Simulation summary

Task: estimate the PBE result for MoAg (Cmmm) (-2.4% biaxial strain in the (010) plane).
Answer: near-Fermi-level density of states (DOS, window half-width ≈ 0.2 eV) 0.713 states/eV per atom and avg. Fermi velocity vF 5.710 10⁵ m/s

Task: estimate the r2SCAN result for orthorhombic Pb2In2O5 (lead indium oxide) (Ima2, orthorhombic).
Answer: ρ_calc 8.209 g cm⁻³, mean distance to the closest neighbouring atom 2.169 angstrom, lattice parameter a 16.02 angstrom, cell length b 6.163 angstrom, lattice parameter c 5.932 angstrom and average of the 7 shortest interatomic distances from the Pb site 2.677 angstrom

Q: What does PBE give for tetragonal AuGaTe2 (gold gallium telluride) (P4/nmm, tetragonal) ((001)-plane biaxial strain: -1.5%)?
A: The volume per atom is 24 Å³ per atom.

Q: What does Stillinger-Weber (force field) give for HgZnSeTe (R3m) (-2% biaxial strain in the (10-10) plane)?
A: The volume per atom is 28 Å³ per atom.

Q: What does PET-MAD-S 1.6 (machine-learned potential) give for perovskite SrTaNO2?
A: The volume per atom is 13 Å³ per atom.

Q: What does PBEsol give for rhombohedral Ag2Ni3SbO8 (R-3m, rhombohedral)?
A: The lattice parameter a is 5.976 angstrom, the lattice parameter c is 15.35 angstrom, the ρ_calc is 6.730 g cm⁻³, the mean distance to the closest neighbouring atom is 1.991 angstrom, the shortest Ni–X distance (X in the first shell) is 1.906 angstrom and the maximum first-shell bond length around nickel is 2.019 angstrom.

Q: What does r2SCAN give for rock-salt titanium monocarbide (Fm-3m, cubic) (at 2.5 GPa)?
A: The calculated band gap is 0.0 eV.

Task: estimate the PBEsol result for orthorhombic Mg3PAs (Pmm2, orthorhombic) ((010)-plane biaxial strain: +3%).
Answer: volume per atom 24 Å³ per atom

Task: estimate the r2SCAN result for monoclinic intermetallic Fe3CoNi8 (P2/m, monoclinic).
Answer: near-Fermi-level density of states (DOS, window half-width ≈ 0.4 eV) 0.525 states/eV per atom, DOS spin polarization near EF -47.69 % and maximum local spin moment 3.088 μ_B

Task: estimate the PET-MAD-S 1.6 (machine-learned potential) result for tetragonal InH2F (P4/mmm, tetragonal).
Answer: volume per atom 15 Å³ per atom

Task: estimate the GFN1-xTB (tight binding) result for rhombohedral ordered GaP0.6As0.4 (R3m, rhombohedral) (-4.5% [1-100] uniaxial strain).
Answer: volume per atom 23 Å³ per atom

Task: estimate the PET-OMat-S (machine-learned potential) result for monoclinic MgCd2ZnS4 (magnesium cadmium zinc sulfide) (Pm, monoclinic).
Answer: minimum optical phonon frequency ω_min at the Γ point (imaginary modes negative) 44.97 1/cm

Q: What does AM05 give for tetragonal Ba2TiSnO6 (barium titanium tin oxide) (P4/mmm, tetragonal)?
A: The mh* (harmonic average over directions) is 1.117 m0.

Task: estimate the PBE+D3(BJ) result for trigonal InAlPSb (P3m1, trigonal) (cell parameters taken from InAlAsSb).
Answer: single-crystal elastic constant C44 22.94 GPa, Poisson's ratio (Hill) 0.237, longitudinal wave velocity of the polycrystalline aggregate 4.418 km s⁻¹, transverse elastic wave velocity in the polycrystal 2.592 km s⁻¹ and elastic-constant Debye temperature TD 278.6 K

Task: estimate the PBE result for trigonal Cr2WMoN4 (chromium tungsten molybdenum nitride) (P3m1, trigonal) ((0001)-plane biaxial strain: -3%).
Answer: volume per atom 9 Å³ per atom

Q: What does PBEsol give for TiSiO4 (F-43m) (at 6 GPa)?
A: The volume per atom is 20 Å³ per atom.

Task: estimate the PET-OMat-S (machine-learned potential) result for orthorhombic W2CrO9 (tungsten chromium oxide) (Cmmm, orthorhombic).
Answer: volume per atom 15 Å³ per atom

Task: estimate the PBE result for BaSrTi2O6 (Fm-3m) (+1.5% shear strain between [110] and [001]).
Answer: mean distance to the closest neighbouring atom 2.154 angstrom, shortest Ba–X distance (X in the first shell) 2.803 angstrom and maximum first-shell bond length around barium 2.833 angstrom

Q: What does HSE06 give for orthorhombic SnMo3Se2Te6 (Imm2, orthorhombic)?
A: The calculated band gap is 0.0 eV.

Task: estimate the LAK result for trigonal Pb3HfZr2O9 (lead hafnium zirconium oxide) (P3m1, trigonal) ((0001)-plane biaxial strain: -1.5%).
Answer: volume per atom 15 Å³ per atom

Task: estimate the PBE result for monoclinic AuZnP3 (gold zinc phosphide) (C2/m, monoclinic) (+1.5% [100] uniaxial strain).
Answer: near-Fermi-level density of states (DOS, window half-width ≈ 0.2 eV) 0.221 states/eV per atom

Task: estimate the SevenNet-0 (machine-learned potential) result for orthorhombic HfNiGeSi (Pmn2_1, orthorhombic) ((010)-plane biaxial strain: -2.4%) (remark: doubtful: it relaxed to a cell whose proportions differ from the given one's by over 8%).
Answer: strain energy per atom 8.101 meV atom⁻¹ and half-trace of the in-plane stress tensor (compression negative) -3.293 GPa

Q: What does r2SCAN give for monoclinic NbWSi4 (niobium tungsten silicide) (C2/m, monoclinic) ((001) in-plane biaxial strain of -3%, no out-of-plane cell relaxation)?
A: The near-Fermi-level density of states (DOS, window half-width ≈ 0.2 eV) is 0.243 states/eV per atom, the strain energy per atom is 44.69 meV atom⁻¹ and the half-trace of the in-plane stress tensor (compression negative) is -18.05 GPa.

Q: What does Stillinger-Weber (force field) give for triclinic ordered ZnS0.25Se0.75 (P1, triclinic) (42% unlike-species pairs, Cm ordering)?
A: The volume per atom is 22 Å³ per atom.

Q: What does HSEsol give for AlPb2BiO6 (Fm-3m)?
A: The calculated band gap is 1.0 eV.

Q: What does r2SCAN+rVV10 give for rhombohedral Sn2SiC (R3m, rhombohedral)?
A: The ρ_calc is 5.796 g cm⁻³, the mean distance to the closest neighbouring atom is 2.143 angstrom, the lattice parameter a is 3.628 angstrom, the lattice parameter c is 20.93 angstrom and the average of the 3 shortest interatomic distances from the Sn site is 2.470 angstrom.

Q: What does PBEsol give for cubic barium hexaboride (Pm-3m, cubic) (remark: without LO-TO splitting)?
A: The highest optical phonon frequency at Γ is 1145 1/cm.

Q: What does PBE give for rutile stannic oxide (P4_2/mnm, tetragonal)?
A: The volume per atom is 13 Å³ per atom.
As measured, it has a volume of 11.91 Å³/atom (diffraction).

Q: What does PET-MAD-S 1.6 (machine-learned potential) give for hexagonal intermetallic Zn5Ga (P-6m2, hexagonal) (-3% [1-100] uniaxial strain)?
A: The volume per atom is 15 Å³ per atom.

Q: What does PBEsol give for orthorhombic PTaO4 (Cmmm, orthorhombic)?
A: The ρ_calc is 8.045 g cm⁻³, the mean distance to the closest neighbouring atom is 1.770 angstrom, the lattice parameter a is 6.467 angstrom, the cell length b is 6.544 angstrom, the lattice parameter c is 2.692 angstrom and the average of the 6 shortest interatomic distances from the P site is 1.739 angstrom.

Task: estimate the HSE06@PBE result for a sheet of Ge4NH4Br.
Answer: calculated band gap 2.1 eV

Q: What does PBEsol give for tetragonal ordered EuCd0.5Zn0.5 (P4/mmm, tetragonal) (at 2 GPa)?
A: The volume per atom is 25 Å³ per atom.